Crystal, Symmetry, System, experiment, Theory, EA [eV]
calcium chloride CaCl2, Fm-3m, "(111) surface plane, t_film = 11.5 Å", -, PW91, 2.29
zincblende InP(110), -, t_film = 16.6 Å, "electron affinity = 4.4 eV ((110) face, derived from the photoelectric threshold)", DFT (PBEsol), 4.22